Simulation summary

| Formula | Space group | Case | expt. | Functional | Remark | Result |
|---|---|---|---|---|---|---|
| monoclinic SeS2 (selenium disulfide) | C2, no. 5 | +1.5% uniaxial strain along [010], other dimensions held | - | DD-RSH-CAM | - | calculated minimum vertical band gap 3.080 eV |
| cubic NbCu5 | F-43m, no. 216 | at 6 GPa | - | r²SCAN | - | a-axis lattice constant 6.648 Å; volumetric mass density 9.283 g/cm3; mean NN distance 2.481 Å; mean first-shell distance ⟨R⟩ for the Cu site 2.525 Å |
| hexagonal FeGeN2 | P6_3/mmc, no. 194 | - | - | GGA-PBEsol | - | frequency of the lowest Γ-point optical mode (negative values denote imaginary frequencies) 66.67 1/cm |
| orthorhombic ordered Ti2BiSb2.5As0.5 | Amm2, no. 38 | +1.2% biaxial strain in the (010) plane | - | HSE06 | - | average volume per atom 21.6 Å3/atom |
| orthorhombic ordered Zn0.5Hg0.5S0.25Se0.25Te0.5 | Fmm2, no. 42 | - | - | vdW-DF3-opt1 | - | average volume per atom 27.6 Å3/atom |
| half-Heusler LiMgP | - | - | band gap = 2.3 eV (cubic MgAgAs type (C1b, half-Heusler), powder, 300 K, UV-Vis diffuse reflectance) | HSE06 | - | calculated E_gap 2.17 eV |
| rhombohedral Sr2AuP | R3m, no. 160 | - | - | PET-MAD-S 1.6 (machine-learned potential) | - | frequency of the lowest Γ-point optical mode (negative values denote imaginary frequencies) 62.76 1/cm; orientation-averaged phonon thermal conductivity at 300 K 1.291 W m-1 K-1; κ_L perpendicular to c at 300 K 1.297 W m-1 K-1; lattice thermal conductivity κ_L along c at 300 K 1.279 W m-1 K-1; average κ_L at 300 K (isotopically pure) 1.291 W m-1 K-1 |
| orthorhombic Hf3WCN3 | Amm2, no. 38 | - | - | HISS+SOC | - | calculated E_gap 0.00 eV |
| orthorhombic lanthanum indate | Pnma, no. 62 | -2.25% uniaxial strain along [100] | - | HSE06 | - | calculated minimum vertical band gap 4.370 eV; E_strained − E_unstrained 3.703 meV per atom; uniaxial normal stress (compression negative) -3.725 GPa |
| B2 nickel monoaluminide | - | - | - | vdW-DF3-opt2 | without LO-TO splitting | top zone-centre optical mode 296 1/cm |
| monoclinic Mg5TaO6 | C2/m, no. 12 | - | - | GGA-PBEsol | doubtful: a missing or small moment may come from starting with too little spin, or none | B_0 141 GPa |
| hexagonal CuSn | P6/mmm, no. 191 | - | - | r2SCAN+SOC | - | average DOS within approximately ±0.2 eV of the Fermi level 0.390 states/eV per atom |
| trigonal SiC (silicon carbide) | P3m1, no. 156 | +3% biaxial strain in the (11-20) plane, other dimensions held | - | HSEsol | - | frequency of the lowest Γ-point optical mode (negative values denote imaginary frequencies) 167.3 1/cm |
| rhombohedral Ti2W3 | R-3m, no. 166 | +3% biaxial strain in the (0001) plane | - | EAM (force field) | - | frequency of the lowest Γ-point optical mode (negative values denote imaginary frequencies) 128.5 1/cm |
| monoclinic Cs2H2SeS | Pm, no. 6 | - | - | r²SCAN | - | volumetric mass density 3.199 g/cm3; mean NN distance 2.032 Å; average nearest-neighbor distance for sulfur atoms 1.345 Å; average nearest-neighbor distance for selenium atoms 1.468 Å |
| Heusler Co2FeSi | - | +1.5% biaxial strain in the (001) plane | - | HSE06 | - | average volume per atom 11.3 Å3/atom |